Calculated properties

Q: What does PBEsol give for SrFeCr$_2$O$_8$ in P$\bar{3}$m1, trigonal (-2% uniaxial deformation along [11$\bar{2}$0])?
A: The magnetic moment is 0.33 μ_B/atom.

Task: estimate the r²SCAN result for In$_6$GaBi in P4/mmm, tetragonal ((100) plane strained biaxially by -1.5%).
Answer: DOS near E$_F$ (about ±0.2 eV) 0.463 states/eV per atom and mean in-plane stress σ$_∥$ (positive = tensile) -0.297 GPa

Task: estimate the r²SCAN result for MgMn2Hg2Te5 in Imm2.
Answer: magnetic moment 1.00 μ_B/atom

Q: What does GW (G0W0@HSE06) give for Rb2MnF6 in P63mc (spins alternating (0001) planes)?
A: The calculated band gap is 8.30 eV.

Task: estimate the HSE06 result for beta-AgBiSe$_2$.
Answer: cell parameter a 4.163 angstrom, lattice constant c 19.88 angstrom, ρ 7.927 g cm⁻³, nearest-neighbor distance averaged over all atoms 2.907 angstrom, minimum first-shell coordination distance d$_{min}$ of Ag 2.894 angstrom and maximum distance from Ag to its first-shell neighbors 2.894 angstrom
In the lab, it shows a = 4.165, c = 19.793 Å (diffraction). In the lab, AgBiSe2 (P-3m1) shows a density of 7.95 g/cm³ (300 K, X-ray density).

Q: What does PBEsol give for NbAu$_7$ in Fm$\bar{3}$m, cubic?
A: The volume is 17.2 Å^3/atom.

Q: What does HSE06+BSE give for SeO$_2$ in P4$_2$/mbc, tetragonal?
A: The binding energy of the lowest zero-momentum exciton is 0.954 eV, the E$_X$ (lowest bright state) is 4.389 eV, the absorption edge at α = 10 μm⁻¹ is 4.222 eV, the optical reflectivity at a wavelength of 589 nm is 13.84 % and the real part of the complex refractive index at 589 nm is 2.184.
As measured, SeO2 (P42/mbc) has a refractive index of 1.76 (at 589 nm).

Q: What does PBEsol give for Zr$_4$Co$_3$NiSi$_4$ in I$\bar{4}$2m, tetragonal (remark: doubtful: the smearing may have much effect on the result)?
A: The magnetic moment is 0.21 μ_B/atom.

Q: What does LDA give for Cr$_5$B$_3$ in I4/mcm, tetragonal (shear strain of +3.38% between the [001] and [100] directions)?
A: The DOS near E$_F$ (about ±0.4 eV) is 0.824 states/eV per atom.

Q: What does PBEsol give for cubic pyrochlore Ca$_2$Ta$_2$O$_7$ (+1% strain along [110], no Poisson relaxation)?
A: The directionally averaged hole effective mass (harmonic mean) is 1.606 m_0, the E$_{strain}$ is 0.990 meV/atom and the stress along the uniaxial loading direction (positive for tension) is 2.898 GPa.

Q: What does HISS give for Chevrel-phase Mo$_3$Te$_4$ (+1% uniaxial deformation along [0001])?
A: The volume is 25.7 Å^3/atom.
In experiments on unstrained Mo3Te4 (R-3), the volume is 24.94 Å³/atom (293 K, diffraction).

Task: estimate the r²SCAN result for MoCu$_5$ in Cmmm, orthorhombic.
Answer: volume 12.3 Å^3/atom

Task: estimate the r²SCAN result for Sn$_2$Cd$_2$Se$_3$Te in C2/m, monoclinic.
Answer: calculated band gap 0.00 eV

Task: estimate the r²SCAN result for CuHg$_2$AlSe$_4$ in Cm, monoclinic (+1% uniaxial deformation along [001]).
Answer: volume 25.5 Å^3/atom

Task: estimate the PBE0 result for Hg2PbSiP4 in I-4.
Answer: calculated smallest valence-to-conduction band gap at the same k-point 1.146 eV

Q: What does MS2 give for double perovskite Ca$_3$WO$_6$ (+2.4% uniaxial deformation along [100])?
A: The conduction-band effective mass is 1.12 m_0.